Simulation summary

TiZr3N4 (I4/mmm) by PBEsol -> volume 11 Å³ per atom
BaMg2Si2 (I4/mmm) by LDA -> volume 23 Å³ per atom; vs measured: volume 23.98 Å³/atom (diffraction)
NiCuSn (P3m1) by PBEsol -> formation energy 0.2 eV per atom
NiIn2 (I4/mcm) by PW91 -> density of states within about 0.2 eV of the Fermi level 0.441 states/eV per atom
zircon-type yttrium orthovanadate by PBEsol (remark: without LO-TO splitting) -> highest zone-center phonon 902 cm⁻¹; vs measured: highest zone-centre phonon 891.1 cm⁻¹ (Raman)
GaAlN2 (P3m1) by LDA -> calculated band gap 2.9 eV
LiCa (P4/mmm) by PBEsol -> volume 31 Å³ per atom
In2AlN3 (I-4m2), uniaxial [001] strain of +3.6%, laterally clamped by PBEsol -> mean distance to the nearest neighbour 2.060 Å, shortest distance from N to its first shell of neighbours 1.958 Å, longest distance from N to its first shell of neighbours 2.176 Å
CsYTe2 (R-3m) by PBEsol -> formation energy -1.4 eV per atom
LiCdPS4 (I-4) by PET-OMat-S (machine-learned potential) -> volume 24 Å³ per atom
IrRhAl2 (P3m1) by PBEsol -> volume 14 Å³ per atom
α-molybdenum diboride, external pressure of 12 GPa by PBEsol -> calculated band gap 0.0 eV; vs measured: MoB2 (hexagonal, P6/mmm) at ambient pressure: band gap 0 eV (metallic, no gap)
MgGeN2 (R-3m) by GW (G₀W₀@PBE) -> calculated smallest direct gap 4.132 eV; vs measured: MgGeN2 (Pna21): band gap 4.28 eV (film, optical transmittance)
RuNbCN (R3m) by r2SCAN (remark: without LO-TO splitting) -> highest zone-center phonon 744 cm⁻¹
NaNCO (R3m) by PBEsol -> hole mass (harmonic mean over directions) 2.441 m_e
NbRu2Ta (Fm-3m) by LDA -> formation energy -0.2 eV per atom